Eu2Mn15Ga2C3 (R-3m) by PBE+U -> magnetic moment 0.28 μB per atom
Al2Ga2SbAs3 (Fmm2, no. 42) by WC -> electron effective mass 0.13 electron masses
ReMo3S8 (Pm, no. 6), biaxially strained by +1.6% in the (001) plane by GFN1-xTB (tight binding) (remark: doubtful: it relaxed to a cell whose proportions differ from the given one's by over 8%) -> density of states within about 0.4 eV of the Fermi level 0.233 states/eV per atom, energy relative to the unstrained cell 4.916 meV/atom, mean in-plane stress, positive in tension 2.787 GPa
AlB7N8 (Cmm2, no. 35), uniaxial strain ∥ [001]: -1% by PBE+D3(BJ) -> lattice constant a 5.204 Å, lattice constant b 12.94 Å, lattice constant c 4.434 Å, density 2.388 g/cm³, mean distance to the nearest neighbour 1.462 Å, shortest distance from N to its first shell of neighbours 1.386 Å
Hf6AlSiC4 (P-6m2) by WC -> volume 14.7 Å³ per atom
GaInS3 (R-3, no. 148), uniaxial strain ∥ [0001]: +1.5% by PBE -> lattice constant a 6.401 Å, lattice constant c 17.70 Å, density 4.454 g/cm³, mean distance to the nearest neighbour 2.475 Å, shortest distance from S to its first shell of neighbours 2.450 Å, longest distance from S to its first shell of neighbours 2.771 Å
Zr3Se2S4 (P-1, no. 2) by r²SCAN+D3(BJ) -> longest distance from Se to its first shell of neighbours 2.691 Å
AlSc4N5 (R-3m, no. 166), biaxially strained by -1.2% in the (0001) plane by PET-OMAD-S (machine-learned potential) -> energy relative to the unstrained cell 4.837 meV/atom, mean in-plane stress, positive in tension -6.227 GPa
Ti2BiKO6 (Fm-3m, no. 225), under 4 GPa by r2SCAN -> electron effective mass 0.31 electron masses
Mo3RuN4 (P63mc, no. 186), under 5 GPa by r2SCAN -> density of states within about 0.4 eV of the Fermi level 0.335 states/eV per atom
L10 PtCo, ferromagnetic (001) sheets with alternating magnetization by r2SCAN -> calculated band gap 0.00 eV; vs experimental value: PtCo (phase not stated): band gap = 0 eV (metallic, no gap)
Sb2SeTe2, ultrathin sheet by HSEsol (remark: doubtful: the step to a band edge, which was taken from another method's bands, may not hold here) -> calculated band gap 1.16 eV
NbRuPb2O6 (P4/mmm, no. 123), biaxially strained by -2% in the (001) plane by PBE -> volume 12.8 Å³ per atom
Fe2BaP2I2 (Immm, no. 71), uniaxial strain ∥ [100]: -0.5% by PBEsol -> volume 25.8 Å³ per atom
TiHfSrBaO6 (Pmmm, no. 47), uniaxial strain ∥ [001]: +1.5% by HSE06 -> calculated smallest direct gap 3.864 eV
KCuH3 (I4/mcm), -2.4% uniaxial strain along [110] by PBEsol -> volume 11.1 Å³ per atom
ZnCdSrAs2 (P3m1, no. 156), biaxially strained by +2% in the (0001) plane by PBEsol -> lattice constant a 4.406 Å, lattice constant c 7.162 Å, density 5.726 g/cm³, mean distance to the nearest neighbour 2.755 Å, shortest distance from Sr to its first shell of neighbours 3.133 Å, longest distance from Sr to its first shell of neighbours 3.157 Å
SnCdMgGeO6 (R3, no. 146), biaxially strained by +1.5% in the (0001) plane by vdW-DF-cx -> volume 11.6 Å³ per atom
Li6MgCl8 (Fm-3m), -2.25% biaxial strain in the (110) plane by r2SCAN -> volume 17.4 Å³ per atom
TaNbO5 (Pm), +1.5% biaxial strain in the (001) plane, other dimensions held by PBEsol -> energy relative to the unstrained cell 9.858 meV/atom, mean in-plane stress, positive in tension 7.880 GPa
CoLi2GeO4 (P2/m, no. 10) by SevenNet-0 (machine-learned potential) -> volume 9.2 Å³ per atom
TiSnPb2O6 (P4mm, no. 99) by LAK -> volume 13.5 Å³ per atom
TaN (P-6m2), on the lattice of WN by rSCAN -> density of states within about 0.2 eV of the Fermi level 0.025 states/eV per atom
ZnSiO3 (Ibam), -0.5% uniaxial strain along [010] by PBEsol -> volume 14.1 Å³ per atom; vs experimental value: unstrained ZnSiO3 (C2/c): volume = 11.05 Å³/atom (diffraction)